- trigonal RbKNaRhH6 [P3m1]: rev-vdW-DF2 E_form -0.34 eV/atom
- T′-lanthanum copper oxide, (100) biaxial strain, ε_∥ = -2.25%, ε_⊥ = 0: HISS calculated electronic band gap 0.00 eV
- orthorhombic LaZr3N4 [Cmmm]: hybrid DFT (HSE06) calculated electronic band gap 0.00 eV
- triclinic CuC2N2O2 [P-1]: LDA+U (remark: not the ground state) calculated electronic band gap 0.90 eV
- Cs2SF4Cl2 [I4/m]: hybrid DFT (HSE06) calculated min. direct gap 3.154 eV
- MgZnSeTe [I212121], at 8 GPa: DFT-PBEsol (remark: without LO-TO splitting) ω_max(Γ) 339 cm^-1
- orthorhombic Pb4SnS3Te2 [Imm2]: DFT (r2SCAN) (remark: doubtful: the cells may differ in a second way, such as a distortion that only some of them made, so their differences needn't come from the stated change) electron effective mass 0.17 m₀
- 1T-palladium diselenide, P = 20 GPa: PET-MAD-S 1.6 (machine-learned potential) (remark: without LO-TO splitting) ω_max(Γ) 270 cm^-1 [experiment: PdSe2 (orthorhombic puckered pentagonal layered, Pbca) at ambient pressure: highest zone-centre phonon 271.5 cm⁻¹ (300 K, Raman)]
- tetragonal In4GaAs5 [I-4]: rev-vdW-DF2 E_form -0.21 eV/atom
- monoclinic Tl2In3P3S3 [Pm]: hybrid DFT (HSE06) calculated min. direct gap 1.190 eV
- ZnAsP [I212121]: DFT (r2SCAN) E_form -0.17 eV/atom
- tetragonal CdGeBi2 [I-42d]: HISS+SOC calculated electronic band gap 0.00 eV
- SrInGaSnO6 [R3], on the lattice of SrAlInSnO6: evGW0@r²SCAN calculated electronic band gap 3.91 eV
- orthorhombic NaHO [Cmc2_1]: DFT-PBEsol (remark: without LO-TO splitting) ω_max(Γ) 3363 cm^-1
- orthorhombic Ag2InCl3 [Immm]: rMS-RPBEl (remark: doubtful: it relaxed to a cell whose proportions differ from the given one's by over 8%) atomic volume 28.0 Å^3/atom
- cubic Ba2LuAsO6 [Fm-3m]: DFT-PBEsol ε(0) 20.0
- rhombohedral H4PbNCl3 [R3], +1.12% shear deformation between [1-100] and [0001]: DFT-PBEsol lowest zone-centre optic mode frequency (negative when imaginary) 60.53 cm^-1, average high-frequency dielectric constant 3.640, directionally averaged long-wavelength refractive index 1.908
- tetragonal Nb2S [P4/nmm], uniaxial ε_[110] = +3%, ε_⊥ = 0: r²SCAN+D3(BJ) calculated electronic band gap 0.00 eV
- Y3IrAg2 [P-3m1]: LAK near-Fermi-level density of states (DOS, window half-width ≈ 0.2 eV) 0.681 states/eV per atom
- Li2CaCd2Te4 [C2/m]: DD-PBE0 calculated electronic band gap 2.20 eV
- cubic Na3BiS4 [I-43m]: DFT (r2SCAN) atomic volume 23.4 Å^3/atom
- SrPb5S6 [C2/m]: PET-OMat-S (machine-learned potential) K_0 51 GPa
- trigonal PbRu2O6 [P-31m]: SevenNet-l3i5 (machine-learned potential) K_0 73 GPa
- In2Al4P5As [P3m1]: DD-RSH-CAM calculated electronic band gap 2.08 eV
- rhombohedral Na2CoO2 [R-3m]: DFT-PBEsol calculated electronic band gap 0.00 eV
- triclinic Cs2Hg3Zr2S8 [P-1]: DFT-PBEsol lowest zone-centre optic mode frequency (negative when imaginary) 22.09 cm^-1, average high-frequency dielectric constant 5.730, directionally averaged long-wavelength refractive index 2.394
- orthorhombic Hf2NbTiN2 [Amm2]: PET-MAD-S 1.6 (machine-learned potential) atomic volume 14.1 Å^3/atom
- cubic Na4Br3I [Pm-3m]: PET-OMAD-S (machine-learned potential) arithmetic mean of the Voigt and Reuss shear moduli 11.19 GPa, VRH Young's modulus 28.23 GPa, elastic stiffness coefficient c11 42.07 GPa, elastic stiffness coefficient c12 8.45 GPa, elastic stiffness coefficient c44 8.48 GPa, ν_H 0.261
- hexagonal tantalum tetraboride [P6_3/mmc]: DFT-PBEsol lowest zone-centre optic mode frequency (negative when imaginary) 96.58 cm^-1, ρ_ph(300 K) in the ab plane 26.07 μΩ·cm, 300 K lattice-scattering resistivity along c 6.596 μΩ·cm, electron-phonon mass enhancement parameter λ 0.435, electronic mean free path at room temperature 8.569 nm
- tetragonal Ti5Ir [P4/mmm]: DFT-PBEsol E_form -0.31 eV/atom
- trigonal Pt9CdIn2 [P-3m1]: PET-OMAD-S (machine-learned potential) arithmetic mean of the Voigt and Reuss shear moduli 58.39 GPa, VRH Young's modulus 159.5 GPa, maximum zone-centre vibrational frequency of the computational cell 185.1 cm^-1, enthalpy of mixing ΔH_mix from the Pm-3m end members Pt3In and Pt3Cd 2.161 meV per atom, ν_H 0.366, polycrystalline P-wave velocity 3.883 km s⁻¹
- elemental silicon-III, +0.5% equibiaxial strain in (110): spline MEAM (force field) (remark: without LO-TO splitting) ω_max(Γ) 575 cm^-1 [experiment: unstrained Si (diamond, Fd-3m): highest zone-centre phonon 519.5 cm⁻¹ (Raman)]